Sr2B2O5 (P21/c): theory against experiment

### Volume
| source | value | notes |
|---|---|---|
| r2SCANh | 13.6 Å³/atom | calculated |
| DFT (r2SCAN) | 13.66 Å³/atom | calculated |
| experiment | 13.66 Å³/atom | 295 K, diffraction |
| experiment | 13.58 Å³/atom | diffraction |
| experiment | 13.56 Å³/atom | diffraction |